| formula | symmetry | theory | result | observed |
|---|---|---|---|---|
| Sr2MgMoO6 | I4/m | DFT-r2SCAN | calculated least direct gap 2.58 eV | band gap 2.7 eV (powder, diffuse reflectance) |
| chalcopyrite CuGaS2 | - | DFT-r2SCAN | calculated least direct gap 1.23 eV | band gap 2.4 eV (chalcopyrite, 300 K) |
| trigonal MgBe2P2 | P-3m1, #164 | r2SCANh | calculated least direct gap 3.63 eV; density 2.43 g/cm³ | - |
| tetragonal K2AlF5 | P4/mmm, #123 | r2SCAN0 | calculated least direct gap 10.07 eV; density 2.62 g/cm³; energy above competing phases 8 meV/atom | K2AlF5 (K2AlF5-3, orthorhombic Pbcn): density 2.97 g/cm³ (single crystal, 293 K, X-ray density, single-crystal X-ray diffraction) |
| monoclinic Si3F10 | Cm, #8 | r2SCAN+D4 | calculated least direct gap 7.56 eV | - |
| cubic La2CrH6 | Fm-3m, #225 | DFT-HSE06 | calculated least direct gap 0.88 eV | - |
| tetragonal KAuI4 | I4/mcm, #140 | DFT-HSE06 | calculated least direct gap 1.01 eV | - |
| Na2MnH2O | Cc | DFT-HSE06 | calculated least direct gap 3.48 eV | - |
| trigonal BaBe2Sb2 | P-3m1, #164 | DFT-HSE06 | calculated least direct gap 0.91 eV | - |
| rhombohedral Na2TiTeO6 | R-3, #148 | r2SCANh | calculated least direct gap 3.63 eV; density 4.85 g/cm³ | - |
| PbLuCuS3 | R3m | DFT-HSE06 | calculated least direct gap 1.82 eV | - |
| tetragonal HgAu2O4 | I4_1/a, #88 | DFT-HSE06 | calculated least direct gap 2.15 eV | - |
| orthorhombic TlZn2GaTe4 | Ama2, #40 | DFT-HSE06 | calculated least direct gap 2.31 eV | - |
| tetragonal TlCrF3 | I4/mcm, #140 | r2SCANh | calculated least direct gap 2.16 eV; density 6.78 g/cm³ | - |
| monoclinic CaBeSiO4 | Cc, #9 | DFT-HSE06 | calculated least direct gap 7.09 eV | - |
| orthorhombic KGd2CrS5 | Cmcm, #63 | DFT-PBE | calculated least direct gap 0.67 eV | - |
| triclinic Cs2Co3O6 | P1, #1 | r2SCAN+U | calculated least direct gap 1.30 eV | - |
| orthorhombic FeF3 | Cmcm, #63 | r2SCAN+U | calculated least direct gap 4.23 eV | - |
| double perovskite Ba2MgWO6 | - | DFT-HSE06 | calculated least direct gap 4.47 eV; density 7.24 g/cm³; energy above competing phases -44 meV/atom | - |
| orthorhombic KOH | Cmc2_1, #36 | DFT-HSE06 | calculated least direct gap 5.75 eV | - |
| orthorhombic KLiSiN2 | Cccm, #66 | DFT-HSE06 | calculated least direct gap 5.19 eV; density 2.53 g/cm³ | - |
| orthorhombic K2MnO3 | Imma, #74 | r2SCAN+U | calculated least direct gap 2.75 eV | - |
| monoclinic Ca3Al2P4 | C2/c, #15 | DFT-HSE06 | calculated least direct gap 1.92 eV | - |
| orthorhombic AlSeBr | Pnnm, #58 | HSE06+D3 | calculated least direct gap 4.05 eV; density 3.76 g/cm³; energy above competing phases 17 meV/atom | AlSeBr (monoclinic, P21/m): density 2.98 g/cm³ |